Q: What does PBEsol give for monoclinic WMo$_{2}$N$_{3}$ in C2/m (ε_[001] = +2.4%, uniaxial)?
A: The lattice parameter along the a axis is 14.62 angstrom, the cell length b is 2.808 angstrom, the c-axis lattice parameter is 5.812 angstrom, the theoretical density is 11.63 g/cm^3, the average nearest-neighbor distance ⟨d$_{NN}$⟩ is 2.169 angstrom and the minimum distance from W to its nearest neighbors is 2.160 angstrom.

Task: estimate the PBE result for rhombohedral SnGeSi$_{6}$ in R3m (P = 1 GPa).
Answer: lattice parameter along the a axis 7.953 angstrom, c-axis lattice parameter 9.713 angstrom, theoretical density 3.369 g/cm^3, average nearest-neighbor distance ⟨d$_{NN}$⟩ 2.411 angstrom, minimum distance from Ge to its nearest neighbors 2.426 angstrom and longest Ge bond length in the first coordination shell 2.576 angstrom

Q: What does PBEsol give for In5AlN6 in Cm (+1.5% uniaxial strain along [100])?
A: The lattice parameter along the a axis is 12.93 angstrom, the cell length b is 3.443 angstrom, the c-axis lattice parameter is 8.172 angstrom, the theoretical density is 6.471 g/cm^3, the average nearest-neighbor distance ⟨d$_{NN}$⟩ is 2.067 angstrom and the minimum distance from N to its nearest neighbors is 1.898 angstrom.

Task: estimate the LDA result for orthorhombic SbNbSe$_{4}$ in Cmmm.
Answer: lattice parameter along the a axis 9.045 angstrom, cell length b 9.092 angstrom, c-axis lattice parameter 3.735 angstrom, theoretical density 5.737 g/cm^3 and average nearest-neighbor distance ⟨d$_{NN}$⟩ 2.571 angstrom

Task: estimate the r2SCAN result for rhombohedral ZnGeTi$_{2}$O$_{6}$ in R3 (under biaxial strain of -2% in the (0001) plane).
Answer: lattice parameter along the a axis 5.037 angstrom, c-axis lattice parameter 15.07 angstrom, theoretical density 4.960 g/cm^3, average nearest-neighbor distance ⟨d$_{NN}$⟩ 1.911 angstrom, minimum distance from O to its nearest neighbors 1.857 angstrom and longest O bond length in the first coordination shell 2.031 angstrom

Task: estimate the rev-vdW-DF2 result for tetragonal CaGeCl$_{4}$ in P4/nmm.
Answer: lattice parameter along the a axis 5.109 angstrom, c-axis lattice parameter 11.03 angstrom, theoretical density 2.936 g/cm^3 and average nearest-neighbor distance ⟨d$_{NN}$⟩ 2.636 angstrom

Task: estimate the PBE+D3(BJ) result for InSbSeTe2 in R3m (-4.5% biaxial strain in the (0001) plane).
Answer: lattice parameter along the a axis 3.998 angstrom, c-axis lattice parameter 30.10 angstrom, theoretical density 6.823 g/cm^3, average nearest-neighbor distance ⟨d$_{NN}$⟩ 2.891 angstrom, minimum distance from In to its nearest neighbors 2.846 angstrom and longest In bond length in the first coordination shell 2.885 angstrom

Q: What does PBEsol give for rhombohedral In$_{2}$TeS in R$\bar{3}$m?
A: The lattice parameter along the a axis is 4.162 angstrom, the c-axis lattice parameter is 20.12 angstrom, the theoretical density is 6.424 g/cm^3 and the average nearest-neighbor distance ⟨d$_{NN}$⟩ is 2.883 angstrom.

Task: estimate the PBEsol result for Ga6N5P in Cm.
Answer: lattice parameter along the a axis 17.18 angstrom, cell length b 3.280 angstrom, c-axis lattice parameter 5.371 angstrom, theoretical density 5.701 g/cm^3, average nearest-neighbor distance ⟨d$_{NN}$⟩ 1.977 angstrom and lattice angle β of the conventional cell 90.32 °

Q: What does PBE give for AuCuCd2Pb2 in F222, No. 22 (uniaxial [001] strain of +3%)?
A: The lattice parameter along the a axis is 5.361 angstrom, the cell length b is 9.972 angstrom, the c-axis lattice parameter is 10.53 angstrom, the theoretical density is 10.62 g/cm^3, the average nearest-neighbor distance ⟨d$_{NN}$⟩ is 2.908 angstrom and the minimum distance from Pb to its nearest neighbors is 3.093 angstrom.

In experiments on unstrained PbSnS2 (teallite, Pnma), the density is 6.4 g/cm³.
Task: estimate the PBEsol result for monoclinic PbSnS$_{2}$ in Cm (under biaxial strain of -3% in the (010) plane).
Answer: lattice parameter along the a axis 20.74 angstrom, cell length b 4.220 angstrom, c-axis lattice parameter 6.920 angstrom, theoretical density 6.805 g/cm^3, average nearest-neighbor distance ⟨d$_{NN}$⟩ 2.805 angstrom and minimum distance from Sn to its nearest neighbors 2.768 angstrom

Q: What does LDA give for tetragonal Ag$_{6}$InSn in P4/mmm?
A: The lattice parameter along the a axis is 5.788 angstrom, the c-axis lattice parameter is 4.145 angstrom, the theoretical density is 10.54 g/cm^3, the average nearest-neighbor distance ⟨d$_{NN}$⟩ is 2.883 angstrom, the minimum distance from Sn to its nearest neighbors is 2.894 angstrom and the longest Sn bond length in the first coordination shell is 2.923 angstrom.

Q: What does PBEsol give for InBN2 in P3m1?
A: The lattice parameter along the a axis is 3.040 angstrom, the c-axis lattice parameter is 5.189 angstrom, the theoretical density is 6.143 g/cm^3 and the average nearest-neighbor distance ⟨d$_{NN}$⟩ is 1.702 angstrom.

Task: estimate the r2SCAN+rVV10 result for hexagonal LuBaPI$_{2}$ in P$\bar{6}$m2 (P = 6 GPa).
Answer: lattice parameter along the a axis 4.312 angstrom, c-axis lattice parameter 11.19 angstrom, theoretical density 5.503 g/cm^3, average nearest-neighbor distance ⟨d$_{NN}$⟩ 2.976 angstrom and average distance from the Lu site to its 3 nearest neighbors 2.489 angstrom

Experimentally, NbSe2 (2H, P63/mmc) at ambient pressure has a = 3.446, c = 12.55 Å. Experimentally, NbSe2 (P63/mmc) at ambient pressure has a density of 6.3 g/cm³.
Task: estimate the PBE+D3(BJ) result for NbSe2 in P63/mmc (at 1 GPa).
Answer: lattice parameter along the a axis 3.410 angstrom, c-axis lattice parameter 12.04 angstrom, theoretical density 6.871 g/cm^3, average nearest-neighbor distance ⟨d$_{NN}$⟩ 2.588 angstrom, minimum distance from Se to its nearest neighbors 2.588 angstrom and longest Se bond length in the first coordination shell 2.588 angstrom

Q: What does PBEsol give for trigonal ScBN$_{2}$ in P3m1?
A: The lattice parameter along the a axis is 3.044 angstrom, the c-axis lattice parameter is 4.981 angstrom, the theoretical density is 3.481 g/cm^3 and the average nearest-neighbor distance ⟨d$_{NN}$⟩ is 1.688 angstrom.

Task: estimate the PBE result for IrPt2 in Immm.
Answer: lattice parameter along the a axis 2.799 angstrom, cell length b 3.914 angstrom, c-axis lattice parameter 8.329 angstrom, theoretical density 21.20 g/cm^3, average nearest-neighbor distance ⟨d$_{NN}$⟩ 2.755 angstrom and minimum distance from Ir to its nearest neighbors 2.770 angstrom

Task: estimate the PBE result for monoclinic Al$_{8}$P$_{3}$As$_{5}$ in Cm (Cm ordered phase, 46% dissimilar pairs).
Answer: lattice parameter along the a axis 26.18 angstrom, cell length b 3.994 angstrom, c-axis lattice parameter 6.911 angstrom, theoretical density 3.153 g/cm^3, average nearest-neighbor distance ⟨d$_{NN}$⟩ 2.422 angstrom and lattice angle β of the conventional cell 95.02 °

In the lab, ScPt (Pm-3m) shows a = 3.268 Å (CsCl type).
Q: What does PBEsol give for B2 ScPt?
A: The lattice parameter along the a axis is 3.263 angstrom, the theoretical density is 11.48 g/cm^3 and the average nearest-neighbor distance ⟨d$_{NN}$⟩ is 2.825 angstrom.

Q: What does PBE give for tetragonal Lu$_{2}$Co$_{2}$In in P4/mbm?
A: The lattice parameter along the a axis is 6.988 angstrom and the c-axis lattice parameter is 3.870 angstrom.

In the lab, unstrained GdCo4B4 (P42/nmc) shows a = 5.043, c = 7.049 Å (298 K).
Q: What does PBE give for tetragonal GdCo$_{4}$B$_{4}$ in P4$_{2}$/nmc (ε_[110] = -1.2%, uniaxial)?
A: The lattice parameter along the a axis is 4.997 angstrom, the c-axis lattice parameter is 7.020 angstrom, the theoretical density is 8.268 g/cm^3, the average nearest-neighbor distance ⟨d$_{NN}$⟩ is 1.996 angstrom, the minimum distance from Co to its nearest neighbors is 2.034 angstrom and the longest Co bond length in the first coordination shell is 2.116 angstrom.

Task: estimate the r2SCAN result for Ga2AlN3 in Imm2 (+2% uniaxial strain along [010]).
Answer: lattice parameter along the a axis 3.158 angstrom, cell length b 9.641 angstrom, c-axis lattice parameter 4.398 angstrom, theoretical density 5.171 g/cm^3, average nearest-neighbor distance ⟨d$_{NN}$⟩ 1.913 angstrom and minimum distance from Al to its nearest neighbors 1.895 angstrom

Task: estimate the PBE result for orthorhombic W$_{2}$MoO$_{9}$ in Cmmm (under biaxial strain of -1% in the (010) plane).
Answer: lattice parameter along the a axis 7.371 angstrom, cell length b 12.91 angstrom, c-axis lattice parameter 3.785 angstrom, theoretical density 5.603 g/cm^3, average nearest-neighbor distance ⟨d$_{NN}$⟩ 1.900 angstrom and minimum distance from W to its nearest neighbors 1.892 angstrom

Q: What does PBEsol give for orthorhombic FeNiB in Fmmm (under biaxial strain of -1.5% in the (100) plane)?
A: The lattice parameter along the a axis is 4.210 angstrom, the cell length b is 6.864 angstrom, the c-axis lattice parameter is 7.017 angstrom, the theoretical density is 8.211 g/cm^3, the average nearest-neighbor distance ⟨d$_{NN}$⟩ is 2.102 angstrom and the minimum distance from Ni to its nearest neighbors is 2.092 angstrom.

Experimentally, KTcO4 (I41/a) has a = 5.654 Å (scheelite, X-ray diffraction).
Q: What does PBE give for scheelite-type KTcO$_{4}$?
A: The lattice parameter along the a axis is 5.786 angstrom, the c-axis lattice parameter is 13.10 angstrom, the theoretical density is 3.044 g/cm^3, the average nearest-neighbor distance ⟨d$_{NN}$⟩ is 1.920 angstrom, the minimum distance from K to its nearest neighbors is 2.882 angstrom and the longest K bond length in the first coordination shell is 2.947 angstrom.

Q: What does PBE+D3(BJ) give for BiSbSeTe2 in R3m (-1.2% uniaxial strain along [0001])?
A: The lattice parameter along the a axis is 4.257 angstrom, the c-axis lattice parameter is 29.04 angstrom, the theoretical density is 7.268 g/cm^3, the average nearest-neighbor distance ⟨d$_{NN}$⟩ is 3.017 angstrom, the minimum distance from Bi to its nearest neighbors is 3.045 angstrom and the longest Bi bond length in the first coordination shell is 3.063 angstrom.

Q: What does PBEsol give for orthorhombic InGa$_{2}$P$_{3}$ in Imm2 (P = 8 GPa)?
A: The lattice parameter along the a axis is 3.821 angstrom, the cell length b is 11.50 angstrom, the c-axis lattice parameter is 5.445 angstrom, the theoretical density is 4.817 g/cm^3 and the average nearest-neighbor distance ⟨d$_{NN}$⟩ is 2.316 angstrom.

Q: What does PBE give for tetragonal La$_{2}$Co$_{2}$Pt$_{4}$P$_{3}$ in I4$_{1}$/amd?
A: The lattice parameter along the a axis is 4.116 angstrom and the c-axis lattice parameter is 45.38 angstrom.

Task: estimate the PBE result for orthorhombic SmCoGe in Pnma.
Answer: lattice parameter along the a axis 7.187 angstrom, cell length b 4.351 angstrom and c-axis lattice parameter 6.975 angstrom

Task: estimate the PBE result for trigonal LaLuO$_{3}$ in P$\bar{3}$m1.
Answer: lattice parameter along the a axis 3.773 angstrom, c-axis lattice parameter 11.83 angstrom, theoretical density 8.238 g/cm^3, average nearest-neighbor distance ⟨d$_{NN}$⟩ 2.325 angstrom, minimum distance from La to its nearest neighbors 2.304 angstrom and longest La bond length in the first coordination shell 2.703 angstrom

Q: What does r2SCAN give for rhombohedral SrAl$_{2}$TiO$_{6}$ in R32?
A: The lattice parameter along the a axis is 5.193 angstrom, the c-axis lattice parameter is 12.94 angstrom, the theoretical density is 4.707 g/cm^3 and the average nearest-neighbor distance ⟨d$_{NN}$⟩ is 1.909 angstrom.

Experimentally, PbMoO3 (Pm-3m) has a = 3.999 Å (neutron powder diffraction at room temperature).
Q: What does PBEsol give for cubic perovskite PbMoO3 in Pm-3m?
A: The lattice parameter along the a axis is 3.975 angstrom, the theoretical density is 9.286 g/cm^3, the average nearest-neighbor distance ⟨d$_{NN}$⟩ is 2.152 angstrom, the minimum distance from O to its nearest neighbors is 1.987 angstrom and the longest O bond length in the first coordination shell is 1.987 angstrom.